Simulation summary

## LiGaS2 (Pna2_1, orthorhombic)
r2SCAN+D3 results
volume: 20 Å³ per atom
measured: volume = 20.01 Å³/atom (diffraction)

## monoclinic InNbO4
PBE results
volume: 12 Å³ per atom
measured: volume = 11.96 Å³/atom (diffraction)

## NaB3O5 (P2_1/c, monoclinic)
revTPSS results
volume: 11 Å³ per atom
measured: volume = 11.12 Å³/atom (diffraction)

## GdSi (Pnma, orthorhombic)
PBE+D3 results
volume: 21 Å³ per atom
measured: volume = 22.12 Å³/atom (diffraction)

## rock-salt AgBr
PBE+D3 results
volume: 24 Å³ per atom
measured: volume = 24.07 Å³/atom (diffraction)

## γ-TiAl
revTPSS results
volume: 16 Å³ per atom

## Nb2CAs MAX phase
HSE06+D3 results
volume: 14 Å³ per atom

## PbO-type FeTe
B3LYP results
volume: 51 Å³ per atom
measured: FeTe (P63/mmc): volume = 17.67 Å³/atom (diffraction)

## BaNd2Ti3O10 (P2_1/m, monoclinic)
PBE results
volume: 13 Å³ per atom
measured: volume = 12.99 Å³/atom (diffraction)

## B1 LuN
PBE results
volume: 14 Å³ per atom
measured: volume = 13.53 Å³/atom (diffraction)

## c-BN
r2SCAN+rVV10 results
volume: 6 Å³ per atom
measured: volume = 5.91 Å³/atom (diffraction)

## V (Im-3m, cubic)
vdW-DF2 results
volume: 14 Å³ per atom
measured: volume = 13.82 Å³/atom (diffraction)